Computed values

When LaSbO<sub>4</sub> [P2<sub>1</sub>/c] is calculated with HSE06, the calculated band gap is 4.02 eV.

When Ni7Ga3 [C2/m] is calculated with r2SCAN, the calculated band gap is 0.00 eV.

When Sr<sub>3</sub>Bi<sub>2</sub>Se<sub>6</sub> [Cmcm] is calculated with HSE06, the calculated band gap is 2.16 eV.

When InTeSe [P2<sub>1</sub>/c] is calculated with HSE06, the calculated band gap is 1.35 eV.

When KMgCl3 [Pnma] is calculated with r2SCAN, the calculated band gap is 5.59 eV.

We ran r2SCAN on CoBe<sub>3</sub> [P4/mmm] and found that its calculated band gap is 0.00 eV.

We ran r2SCAN on CSe<sub>2</sub> [I-42d] (spin polarization neglected) and found that its calculated band gap is 0.87 eV.

When Sr3Bi2O [Pbam] (no spin) is calculated with r2SCAN, the calculated band gap is 0.00 eV.

When GaAl<sub>4</sub>Sb<sub>5</sub> [Imm2] is calculated with an optimally tuned hybrid with spin-orbit coupling, the calculated band gap is 1.48 eV. As measured, Al0.8Ga0.2Sb (alloy, F-43m) has a band gap of 1.49 eV (300 K, cast ingot, p-type 8.6e17 to 2.8e18 cm-3, optical).

When CaZn<sub>7</sub>O<sub>8</sub> [P3m1] is calculated with HSE06, the calculated band gap is 2.84 eV.

When CaPbTe<sub>2</sub> [R-3m] is calculated with an optimally tuned hybrid with spin-orbit coupling, the calculated band gap is 1.25 eV.

When Na<sub>2</sub>Sb<sub>4</sub>O<sub>11</sub> [R-3c] is calculated with an optimally tuned hybrid with spin-orbit coupling, the calculated band gap is 3.61 eV.

We ran HSE06 on Ba<sub>2</sub>BN<sub>2</sub>Br [R-3m] and found that its calculated band gap is 3.34 eV.

When Cu<sub>3</sub>TaTeS<sub>3</sub> [R3m] is calculated with HSE06, the calculated band gap is 2.51 eV.

We ran HSE06 on AlN and found that its calculated band gap is 5.63 eV. Experimentally, AlN (P63mc) has a band gap of 5.9 eV (wurtzite, 300 K).

We ran HSE06 on SiSe [C2/m] and found that its calculated band gap is 0.32 eV.

We ran r²SCAN+U on double perovskite Sr<sub>2</sub>CuIrO<sub>6</sub> and found that its calculated band gap is 0.66 eV.

We ran DD-RSH-CAM with spin-orbit coupling on AgZn<sub>2</sub>InTe<sub>4</sub> [I-42m] and found that its calculated band gap is 1.60 eV.

When TlSrCl<sub>3</sub> [Pnma] is calculated with HSE06, the calculated band gap is 5.22 eV.

When CdNi<sub>7</sub>C<sub>32</sub>O<sub>32</sub> [R3] is calculated with G0W0 with spin-orbit coupling, the calculated band gap is 4.30 eV.

When Y<sub>2</sub>HfS<sub>5</sub> [Pnma] is calculated with r²SCAN+rVV10, the calculated band gap is 1.51 eV.

When Sr<sub>2</sub>SnS<sub>4</sub> [Ama2] is calculated with HSE06, the calculated band gap is 3.61 eV.

We ran HSE06 on Lu2PdO4 [P21/c] and found that its calculated band gap is 3.29 eV.

When CsCl-type PdBe is calculated with LDA, the calculated band gap is 0.00 eV.

When NaV<sub>3</sub>O<sub>7</sub> [P1] is calculated with r²SCANh, the calculated band gap is 1.78 eV.

When Mg<sub>16</sub>Nb<sub>31</sub>SbO<sub>96</sub> [P1] is calculated with HSE06, the calculated band gap is 4.69 eV.

When Au2O3 [Fdd2] is calculated with HSE06, the calculated band gap is 2.51 eV.

When monoclinic PdBi<sub>2</sub> is calculated with r2SCAN, the calculated band gap is 0.00 eV. Experimentally, it has a band gap of 0 eV (a metal, no gap).

We ran r2SCAN on Zr24BeAl6N12 [Amm2] (no spin) and found that its calculated band gap is 0.00 eV.

When Cu<sub>2</sub>MoO<sub>4</sub> [P-1] is calculated with HSE06, the calculated band gap is 1.40 eV.

When NaTa3O8 [Ibam] is calculated with DD-RSH-CAM with spin-orbit coupling, the calculated band gap is 5.21 eV.

We ran HSE06 on Cs2HgGeTe4 [I-42m] and found that its calculated band gap is 1.05 eV.